Simulation summary

In experiments on unstrained Li (hcp, P63/mmc), the density is 0.544 g/cm³ (78 K, X-ray diffraction). In experiments on unstrained Li (hexagonal, P63/mmc), a = 3.111 Å. Calculations on hcp lithium [No. 194] (+2.4% isotropic strain within the (11-20) plane) with PBEsol yield a unit-cell parameter a of 3.102 Å, a cell parameter along the c axis of 5.108 Å, a mass density of 0.553 g/cm³, a mean nearest-neighbour (NN) spacing of 3.007 Å, a minimum first-shell coordination distance d_min of Li of 3.007 Å and a distance from lithium to the furthest atom in its first coordination sphere of 3.125 Å. In the lab, Sr3V2O8 (R-3m) shows a = 5.621, c = 20.1 Å (powder X-ray diffraction). Calculations on palmierite-type strontium orthovanadate with PBEsol yield a unit-cell parameter a of 5.575 Å, a cell parameter along the c axis of 20.00 Å, a mass density of 4.561 g/cm³ and a mean nearest-neighbour (NN) spacing of 1.878 Å. With PBE, we obtain for TaBiV2O10 [Pm] (at 2 GPa) a unit-cell parameter a of 3.962 Å, a lattice parameter b of 3.817 Å, a cell parameter along the c axis of 12.77 Å, a mass density of 5.603 g/cm³, a mean nearest-neighbour (NN) spacing of 1.832 Å and a minimum first-shell coordination distance d_min of Bi of 2.048 Å. As measured, Nb (bc cubic, Im-3m) at ambient pressure has a density of 8.57 g/cm³ (293 K). As measured, Nb (bcc, Im-3m) at ambient pressure has a = 3.3 Å (293 K). With PBE, we obtain for niobium [No. 229] (pressure: 16 GPa) a unit-cell parameter a of 3.219 Å, a mass density of 9.252 g/cm³, a mean nearest-neighbour (NN) spacing of 2.788 Å, a minimum first-shell coordination distance d_min of Nb of 2.788 Å, a distance from niobium to the furthest atom in its first coordination sphere of 2.788 Å and a (V − V_0)/V_0 of -7.670 %. Calculations on GaBNP [No. 187] with PBE+D3(BJ) yield a unit-cell parameter a of 3.201 Å, a cell parameter along the c axis of 6.965 Å, a mass density of 3.373 g/cm³ and a mean nearest-neighbour (NN) spacing of 1.848 Å. Experiment gives WS2 (P63/mmc) a = 3.154 Å (2H) and a density of 7.5 g/cm³ (C7). Calculations on tungsten disulfide [No. 194] with PBE+D3(BJ) yield a unit-cell parameter a of 3.154 Å, a cell parameter along the c axis of 12.14 Å, a mass density of 7.873 g/cm³, a mean nearest-neighbour (NN) spacing of 2.407 Å, a minimum first-shell coordination distance d_min of S of 2.407 Å and a distance from sulfur to the furthest atom in its first coordination sphere of 2.407 Å. Calculations on K6NI3 [No. 225] with PBEsol yield a unit-cell parameter a of 11.93 Å, a mass density of 2.460 g/cm³ and a mean nearest-neighbour (NN) spacing of 3.016 Å. Calculations on Ti3Co2NiSi3 [Amm2] with PBEsol yield a unit-cell parameter a of 3.668 Å, a lattice parameter b of 10.32 Å, a cell parameter along the c axis of 6.007 Å, a mass density of 5.904 g/cm³, a mean nearest-neighbour (NN) spacing of 2.391 Å and a minimum first-shell coordination distance d_min of Ti of 2.545 Å. Experiment gives MnS (Fm-3m) at ambient pressure a density of 4.04 g/cm³ (293 K). Calculations on manganese sulfide [No. 194] (pressure: 10 GPa) with PBE yield a unit-cell parameter a of 3.251 Å, a cell parameter along the c axis of 5.639 Å, a mass density of 5.599 g/cm³, a mean nearest-neighbour (NN) spacing of 2.347 Å, a minimum first-shell coordination distance d_min of S of 2.347 Å and a distance from sulfur to the furthest atom in its first coordination sphere of 2.347 Å. With PBEsol, we obtain for CoNi2Si6 [No. 71] (-1.5% isotropic strain within the (001) plane) a unit-cell parameter a of 3.725 Å, a lattice parameter b of 5.252 Å, a cell parameter along the c axis of 11.47 Å, a mass density of 5.102 g/cm³, a mean nearest-neighbour (NN) spacing of 2.288 Å and a minimum first-shell coordination distance d_min of Si of 2.281 Å. Calculations on Pb3ZrNb2O9 [No. 65] with r2SCAN yield a unit-cell parameter a of 5.807 Å, a lattice parameter b of 17.30 Å, a cell parameter along the c axis of 4.092 Å, a mass density of 8.421 g/cm³, a mean nearest-neighbour (NN) spacing of 2.197 Å and a minimum first-shell coordination distance d_min of Zr of 2.046 Å. Calculations on CdZn3O4 [No. 160] with PBE yield a unit-cell parameter a of 3.341 Å, a cell parameter along the c axis of 33.38 Å, a mass density of 5.750 g/cm³ and a mean nearest-neighbour (NN) spacing of 2.015 Å.